DFT results

tetragonal CS2 [P42/mnm, no. 136] by RPA@r2SCAN => E_form 0.20 eV/atom
Hf4Co2NiPt [Pm], at 20 GPa by r2SCAN => volume per atom 14.9 Å³/atom
orthorhombic ScZnAlSn [Pmmm, no. 47] by r2SCAN => E_form -0.37 eV/atom
tetragonal Ba7Bi3N2 [I4/mmm, no. 139] by PBEsol => volume per atom 34.8 Å³/atom
cubic ZrC12 [Fm-3m, no. 225], keeping the ZrB12 lattice by HSE06 => calculated bandgap 0.00 eV
rhombohedral Mn2MoN [R3m, no. 160], biaxially strained by +1% in the (11-20) plane by HISS => net spin moment 1.43 μB/atom
tetragonal Mg2CuAlS4 [I-42m, no. 121] by PBEsol => Debye temperature (elastic) 360.7 K
CdI2-type SnSe2, biaxially strained by -0.75% in the (10-10) plane by CHGNet 0.3.0+D3(BJ) (machine-learned potential) => volume per atom 24.5 Å³/atom; vs measured: unstrained SnSe2 (P-3m1): volume = 25.73 Å³/atom (diffraction)
orthorhombic La3Pb7 [Cmmm, no. 65] by r2SCAN (remark: without LO-TO splitting) => highest optical phonon frequency at Γ 125 cm-1
tetragonal Mg2AgAlTe4 [I-42m, no. 121], (100) in-plane biaxial strain of -1.5%, no out-of-plane cell relaxation by evGW@r2SCAN => calculated bandgap 3.40 eV
triclinic SbAs7O12 [P1, no. 1] by SevenNet-0+D3(BJ) (machine-learned potential) => Voigt–Reuss–Hill shear modulus 11.07 GPa, VRH Young's modulus 27.17 GPa, Voigt-Reuss-Hill Poisson ratio ν_VRH 0.227
SnV2S5Te [P3m1], on the lattice of SnMo2S5Te by r2SCAN+D3(BJ) => net spin moment 0.22 μB/atom
monoclinic Zr2VCo2Cu [P21/m, no. 11] by PET-OMat-S (machine-learned potential) => E_form -0.22 eV/atom
GaAlPAs [Pmm2] by HSE06 => calculated Eg (direct) 2.174 eV
hexagonal Nb3IrPdIn3 [P-6, no. 174] by SevenNet-l3i5 (machine-learned potential) => bulk modulus K 143 GPa
Zn2PN3 [Cmc21] by r2SCAN => calculated bandgap 3.17 eV; vs measured: band gap = 4.2 eV (powder, N K-edge X-ray emission and absorption spectroscopy)